DFT results

BiCsO2 (R-3m); PBE+D3(BJ); elastic constant C13: 39.48 GPa; elastic constant C33: 114.9 GPa; elastic constant C44: 29.57 GPa; Poisson's ratio (Hill average): 0.277; longitudinal speed of sound in a polycrystal: 3.935 km/s; transverse speed of sound in a polycrystal: 2.185 km/s
Cu2NiSn (Fm-3m); AM05 (remark: doubtful: it includes the strain energy of another functional's geometry); formation energy: 0.02 eV per atom [experiment: Cu2NiSn (alloy, Fm-3m): formation enthalpy = -56.39 kJ/mol (298 K, tin solution drop calorimetry)]
C5Si4Sn (I-4m2), +1.12% shear strain between [110] and [001]; DFT-PBE; calculated band gap: 1.13 eV
hexagonal NiSe, at 7.5 GPa; DFT-PBEsol; volume: 14.0 Å³ per atom [experiment: NiSe (P63/mmc) at ambient pressure: volume = 15.55 Å³/atom (diffraction)]
CuLaOSe (P4/nmm); DFT-PBEsol (remark: without LO-TO splitting); highest zone-center phonon frequency: 437 cm⁻¹
Co4GeSi3 (R3), at 16 GPa; DFT (LDA); lattice constant a: 6.096 Å; lattice constant c: 7.515 Å; density: 8.087 g/cm³; mean distance to the nearest neighbour: 2.265 Å; shortest distance from Co to its first shell of neighbours: 2.255 Å; longest distance from Co to its first shell of neighbours: 2.687 Å
Ba2H6Zn (I4/mmm); PET-MAD-S 1.6 (machine-learned potential) (remark: without LO-TO splitting); highest zone-center phonon frequency: 1399 cm⁻¹
Cu4Ge2Zr3 (P-62m); DFT-PBEsol; volume: 15.5 Å³ per atom
GaAl6N7 (R3m), at 5 GPa; DFT-r2SCAN; hole mass (harmonic mean over directions): 0.734 m_e
MoReTe4 (P-6m2); DFT-PBE; net magnetic moment: 0.10 μB per atom
HfS2Se2W (Pm); r2SCAN+D3(BJ); density: 7.660 g/cm³; mean distance to the nearest neighbour: 2.485 Å; lattice constant a: 5.956 Å; lattice constant b: 3.372 Å; lattice constant c: 12.62 Å; β of the conventional cell: 90.40 °
Si2TaTi (R-3m); DFT-PBE; density of states within about 0.2 eV of the Fermi level: 0.615 states/eV per atom; mean Fermi velocity: 4.012 10⁵ m/s; shear modulus (Hill average): 46.92 GPa; Young's modulus (Hill average): 126.1 GPa; elastic constant C11: 199.6 GPa; elastic constant C12: 83.69 GPa